{"formula": "silver silicide AgSi4", "sg": "Fmmm, orthorhombic", "xc": "DFT-PBEsol", "N(E) within ~0.4 eV of EF [states/eV per atom]": 0.312, "maximum zone-centre phonon frequency ω_max of the modelled cell [cm^-1]": 458.7}
{"formula": "α-Sn", "sg": "Fd-3m, cubic", "xc": "RPBE", "mean atomic volume [Å³ per atom]": 38.0, "lab value": "volume = 34.19 Å³/atom (diffraction)"}